| Compound | Space group | expt. | Method | Result |
|---|---|---|---|---|
| ZrNbP | Pnma | - | DFT-PBE | magnetization M 0.00 Bohr magnetons per atom |
| V3O5 (trivanadium pentoxide) | Cc | V3O5 (P2/c): ordered moment = 1.28 μB (for V, the largest among four V sites, at 1.5 K, by neutron diffraction, on a powder) | r2SCAN+U | maximum on-site magnetic moment 1.44 μ_B; magnetization 0.73 T; energy of the lowest non-ferromagnetic order relative to the ferromagnetic state 14.6 meV per magnetic atom |
| Rb4CoO2F3 | P21 | - | DFT (r2SCAN) | cell volume per atom 21.2 A^3/atom |
| MnFe2O4 (manganous ferrite) | P-1 | MnFe2O4 (spinel, Fd-3m): ordered moment = 4.6 μB (for Mn, 4.2 K, tetrahedral A site, neutron diffraction), saturation magnetisation = 0.503 T (293 K) | r2SCAN+U | maximum on-site magnetic moment 4.10 μ_B; magnetization 0.61 T; energy of the lowest non-ferromagnetic order relative to the ferromagnetic state -205 meV per magnetic atom |
| Cs2TeO3 (caesium tellurite) | P-3m1 | - | DFT-PBE | heat of formation -1.47 eV atom⁻¹ |
| K4Fe3Cl12 | I4/mmm | - | r2SCAN+U+rVV10 | density 2.64 g cm⁻³; formation energy with respect to competing phases 20 meV atom⁻¹ |
| ZrO2 (zirconium(IV) oxide) | C2/m | ZrO2 (P21/c): volume = 11.88 Å³/atom (diffraction) | DFT-PBE | cell volume per atom 15.1 A^3/atom |
| KBaAg2Te4 | P4mm | - | r2SCAN+rVV10 | modulus of rigidity (G) 16 GPa; elastic modulus 42 GPa |
| LaBiCu2S4 | Pc | - | DFT (r2SCAN) | heat of formation -0.99 eV atom⁻¹ |
| Li2ZrF6 | P-31m | - | DFT (r2SCAN) | calculated lowest direct bandgap 7.58 eV |
| NaNi3O6 | C2/m | - | DFT (r2SCAN) | cell volume per atom 11.5 A^3/atom |
| Na3Lu2Cl9 | P1 | - | hybrid DFT (HSE06) | calculated energy gap 6.57 eV |
| ScCo2Sn | Fm-3m | saturation moment per atom = 0.255 μB (at 4.2 or 5 K) | DFT-PBE | magnetization M 0.26 Bohr magnetons per atom |
| Be2TiSe4 | I-42m | - | HSE06+D3 | calculated lowest direct bandgap 2.83 eV; density 4.27 g cm⁻³; formation energy with respect to competing phases 254 meV atom⁻¹ |
| PdPb2 | I4/mcm | - | DFT-PBEsol | heat of formation -0.21 eV atom⁻¹ |
| KLiP2O6 | P21 | KLiP2O6 (P21/c): volume = 13.83 Å³/atom (diffraction) | DFT (r2SCAN) | cell volume per atom 14.2 A^3/atom |